Computed values

LAK predicts that a (110)-oriented surface of TaP (I4_1md, tetragonal) (8.3 Å slab) (remark: doubtful: it includes the strain energy of another functional's geometry) has a surface energy σ of 2.17 J/m².
optB88-vdW gives V_{Mo}^0 (next to 6 Se) in MoSSe (P-6m2, hexagonal) (24 atoms per supercell, pure elements as reference) (remark: doubtful: it includes the strain energy of another functional's geometry) an energy of formation of 4.64 eV.
rVV10 gives ThTe3 (P2_1/m, monoclinic) (remark: doubtful: differences from other cells or methods may come from unequal k-meshes, smearings or other settings) a directional harmonic mean hole mass ⟨1/mh*⟩⁻¹ of 0.720 m_e.
HSE06 gives a 2D sheet of GeCrTe3 (R-3, rhombohedral) (2 layers thick) a maximum atom-resolved spin moment of 3.401 Bohr magnetons.
PBE gives a (010)-oriented surface of Pt5PdGe3 (Amm2, orthorhombic) (11.6 Å slab) (remark: doubtful: it includes the strain energy of another functional's geometry) a surface energy σ of 1.26 J/m².
PBEsol predicts that Mg_{In} in InAgTe2 (R-3m, rhombohedral) (1 in every 7 substituted) has an average DOS within approximately ±0.4 eV of the Fermi level of 0.487 states/eV per atom.
PBE predicts that AlYO3 (R-3c, rhombohedral) has a volume per atom of 10.4 A^3/atom. Experimentally, AlYO3 (P63/mmc) has a volume of 12.34 Å³/atom (diffraction).
PBE0 predicts that MgSiO3 (R3c) has a theoretical largest energy gap near the Fermi level of 8.282 eV and a theoretical highest occupied to lowest unoccupied eigenvalue gap of 8.282 eV. Experimentally, MgSiO3 (enstatite, Pbca) has a band gap of 8.8 eV (300 K, normal-incidence specular reflectance).
PBEsol gives CuLiS (P4_2/mmc, tetragonal) a volume per atom of 13.9 A^3/atom.
r²SCAN+rVV10 predicts that B20 MnSi has a net magnetization of 0.98 Bohr magnetons per atom. Experimentally, MnSi (P213) has a saturation moment per atom of 0.2 μB (below Curie temperature).
PET-OMAD-S (machine-learned potential) gives V_{S}^0 in ordered PtS0.5Se1.5 (P3m1, trigonal) (24 atoms per supercell, pure elements as reference) (remark: doubtful: it includes the strain energy of another functional's geometry) an energy of formation of 1.88 eV.
PW91 predicts that zincblende AlAs (F-43m, cubic) has a formation energy of -0.53 eV atom⁻¹. Measurements on it find a formation enthalpy of -116.3 kJ/mol (cubic, 298 K).
PBE predicts that a 2D sheet of Sc2SeTe2 has an electron affinity (EA) of 4.91 eV.
RPBE gives a (11-20)-oriented surface of wurtzite InN (5.3 Å slab) (remark: doubtful: it includes the strain energy of another functional's geometry) a surface energy σ of 1.17 J/m².
LDA gives a sheet of AgCdSb3 (I4mm) (3 layers) an average DOS within approximately ±0.2 eV of the Fermi level of 0.444 states/eV per atom.
PBEsol predicts that Zn_{Mg}^0 (site 2 of 2) in ordered Mg0.75Zn0.25O (R-3m, rhombohedral) (32-site supercell) has a theoretical largest energy gap near the Fermi level of 3.084 eV and a theoretical highest occupied to lowest unoccupied eigenvalue gap of 3.084 eV.
PBEsol gives TiSiO4 (Cmmm, orthorhombic) a theoretical Eg of 1.09 eV.
r²SCAN gives a (11-20)-oriented surface of Al3Co (R-3m, rhombohedral) (4.2 Å slab) a net magnetization of 0.38 Bohr magnetons per atom.
PBE predicts that a (001)-oriented surface of MnSe (Fm-3m, cubic) (12.8 Å slab) (remark: doubtful: it includes the strain energy of another functional's geometry) has a surface energy σ of 0.09 J/m².
PBE gives Cd6S4TeSe (C222, orthorhombic) a directional harmonic mean hole mass ⟨1/mh*⟩⁻¹ of 0.220 m_e, a G_Hill of 15.96 GPa, a VRH Young's modulus of 43.11 GPa, a maximum phonon frequency at Γ (simulation cell) of 260.9 1/cm, a ΔE_mix vs. I-4m2 Cd3S2Se and I-4m2 Cd3S2Te of 1.318 meV per atom and a νH of 0.350.
PET-MAD-S 1.6 (machine-learned potential) predicts that a (11-20)-oriented surface of BeGeAs2 (R3m, rhombohedral) (7.7 Å slab) has a surface energy σ of 0.85 J/m².
PBEsol predicts that Pb5S4Se (R-3m) (remark: without LO-TO splitting) has a highest optical phonon frequency at Γ of 231 1/cm.
PBE gives V_{Pt}^0 in PtZrSi (Pnma, orthorhombic) (24-site supercell) an average nearest-neighbor outward relaxation at the defect site of -0.084 angstrom and a maximum change in position of a host atom of 0.111 angstrom.
rigid-ion Morse (force field) predicts that TiSnSr2O6 (P4/mmm, tetragonal) has a G_Hill of 94.50 GPa, a VRH Young's modulus of 237.3 GPa, an elastic tensor component C11 of 297.2 GPa, an elastic tensor component C12 of 84.85 GPa, an elastic tensor component C13 of 105.3 GPa and an elastic tensor component C33 of 270.0 GPa.